First-principles data

MEAM (force field) run on Pd, under biaxial strain of +2.25% in the (001) plane, other dimensions fixed finished: energy relative to the unstrained cell = 17.48 meV/atom, mean in-plane stress, positive in tension = 7.926 GPa
DFT (PBEsol) run on rhombohedral CsSbF₆ [R3̄] finished: density = 4.186 g/cm³, mean distance to the nearest neighbour = 2.059 Å, lattice constant a = 7.919 Å, lattice constant c = 8.078 Å, mean distance from the Sb site to its 6 nearest neighbours = 1.910 Å; vs expt.: a = 7.904, c = 8.261 Å (single crystal, single-crystal X-ray diffraction)
DFT (PBEsol) run on monoclinic AlNbO₄ [C2/c] finished: volume = 9.4 Å³ per atom
TPSS run on tetragonal ordered Sn₀.₂₅Si₀.₇₅ [P4̄m2] finished: formation energy = 0.14 eV per atom
DFT (PBEsol) run on orthorhombic ZnSe [Cmc2₁] finished: lattice constant a = 3.981 Å, lattice constant b = 6.891 Å, lattice constant c = 6.539 Å, density = 5.345 g/cm³, mean distance to the nearest neighbour = 2.441 Å, mean distance from Zn to its 4 nearest neighbours = 2.442 Å; vs expt.: ZnSe (cubic, F-43m): density 5.26 g/cm³
DFT (PBEsol) run on C15 CaAl2 [Fd-3m] finished: density of states within about 0.2 eV of the Fermi level = 0.475 states/eV per atom
DFT (PBE) run on silver subfluoride (Ag₂F), +2% uniaxial strain parallel to [11̄00] finished: calculated band gap = 0.00 eV; vs expt.: unstrained Ag2F (P-3m1): band gap 0 eV (a metal, no gap)
r2SCAN meta-GGA run on trigonal Al₃PAs₂ [P3m1], (101̄0) biaxial strain, ε = +1% finished: hole mass (harmonic mean over directions) = 0.307 m_e
PET-OMat-S (machine-learned potential) run on HfN [P63/mmc] finished: volume = 11.7 Å³ per atom; vs expt.: HfN (Fm-3m): volume 11.53 Å³/atom (diffraction)
DFT (PBEsol) run on β-LiAl [Fd-3m], +1% uniaxial strain along [110] finished: electron-phonon coupling constant λ = 0.270, electrons' mean free path at 300 K = 12.29 nm
DFT (PBEsol) run on Cr [Im-3m], at 4 GPa finished: bulk modulus = 302 GPa; vs expt.: Cr (bcc, Im-3m) at ambient pressure: bulk modulus 162 GPa (298 K, from elastic constants)
DFT-LDA run on trigonal NbAlN₂ [P3m1] finished: density of states within about 0.2 eV of the Fermi level = 0.448 states/eV per atom, mean Fermi velocity = 3.026 10⁵ m/s
DFT (PBEsol) run on zincblende BP [F4̄3m] finished: mean lattice thermal conductivity at 300 K = 515.5 W/(m K), mean lattice thermal conductivity at 300 K with a single isotope of each element = 576.8 W/(m K); vs expt.: thermal conductivity 490 W/(m K) (295 K, time-domain thermoreflectance)
PET-OMAD-S (machine-learned potential) run on beta-Sn [I41/amd], -2.4% biaxial strain in the (001) plane finished: volume = 25.9 Å³ per atom; vs expt.: unstrained Sn (I41/amd): volume 27.05 Å³/atom (diffraction)
PBE0@PBE run on MgO, under biaxial strain of +2% in the (110) plane, other dimensions fixed finished: calculated smallest direct gap = 6.713 eV; vs expt.: unstrained MgO (Fm-3m): band gap 8.0 eV (probably optical gap)
DFT (PBEsol) run on tetragonal ordered ZnS₀.₅Te₀.₅ [P4̄m2] finished: shear modulus (Hill average) = 27.72 GPa, Young's modulus (Hill average) = 72.41 GPa, elastic constant C11 = 108.8 GPa, elastic constant C12 = 29.40 GPa, elastic constant C13 = 50.06 GPa
PET-MAD-S 1.6 (machine-learned potential) run on trigonal BaGaGeH [P3m1] finished: formation energy = -0.62 eV per atom
DFT-LDA run on zinc-blende SiGe [F-43m], -2.4% biaxial strain in the (001) plane (remark: without LO-TO splitting) finished: highest zone-center phonon = 432 cm⁻¹; vs expt.: Si0.5Ge0.5 (diamond-type random alloy, Fd-3m): highest zone-centre phonon 490 cm⁻¹ (film, 300 K, Raman scattering)
Stillinger-Weber (force field) run on wurtzite CdS finished: volume = 24.8 Å³ per atom; vs expt.: volume 25.12 Å³/atom (diffraction)
r2SCAN meta-GGA run on WSiC2 [P3m1] finished: formation energy = 0.24 eV per atom
r2SCAN meta-GGA run on B2 RuAl, under biaxial strain of -2.25% in the (111) plane, other dimensions fixed finished: resistivity times mean free path, ρλ (in the basal plane) = 5.299 10⁻¹⁶ Ω m², resistivity times mean free path, ρλ (along c) = 5.540 10⁻¹⁶ Ω m², energy relative to the unstrained cell = 23.82 meV/atom, mean in-plane stress, positive in tension = -13.51 GPa
PET-OMat-S (machine-learned potential) run on InCu2Sn [P-6m2] finished: lowest optical phonon at the zone centre (negative if imaginary) = 104.7 cm⁻¹
r2SCAN meta-GGA run on D022 TiAl₃ finished: resistivity from phonons at 300 K (in the basal plane) = 9.249 μΩ cm, resistivity from phonons at 300 K (along c) = 10.10 μΩ cm, electron-phonon coupling constant λ = 0.169, electrons' mean free path at 300 K = 16.02 nm; vs expt.: TiAl3 (I4/mmm): resistivity 20 μΩ cm (film, approximate value)
SevenNet-l3i5 (machine-learned potential) run on trigonal YScAlN₃ [P3m1] finished: bulk modulus = 180 GPa
DFT (PBE) run on cubic Ti₃Sb finished: formation energy = -0.38 eV per atom
GLLB-SC run on wurtzite AlN [P63mc], -1% biaxial strain in the (0001) plane finished: hole mass (harmonic mean over directions) = 0.763 m_e
DFT (PBE) run on CaO, +1.6% uniaxial strain parallel to [111] finished: calculated band gap = 3.67 eV; vs expt.: unstrained CaO (Fm-3m): band gap 7.03 eV
DFT (PBE) run on AuIn2 [Fm-3m], -1% uniaxial strain along [110] finished: density of states within about 0.2 eV of the Fermi level = 0.347 states/eV per atom, mean Fermi velocity = 11.37 10⁵ m/s, energy relative to the unstrained cell = 0.334 meV/atom, uniaxial stress, positive in tension = -0.479 GPa
DFT (PBEsol) run on rhombohedral AlBP₂ [R3m], (112̄0) biaxial strain, ε = -1.5% finished: volume = 15.5 Å³ per atom
PBE0@PBE run on rocksalt CaS [Fm3̄m], -1% uniaxial strain parallel to [001] finished: calculated smallest direct gap = 5.080 eV; vs expt.: unstrained CaS (Fm-3m): smallest direct gap 5.3 eV
DFT-LDA run on B2 YCu finished: volume = 19.3 Å³ per atom
r2SCAN meta-GGA run on tetragonal NiCuAl₂ [P4/mmm], same cell size and shape as RuCuAl₂ finished: resistivity from phonons at 300 K (in the basal plane) = 8.041 μΩ cm, resistivity from phonons at 300 K (along c) = 8.815 μΩ cm, electron-phonon coupling constant λ = 0.329, electrons' mean free path at 300 K = 15.31 nm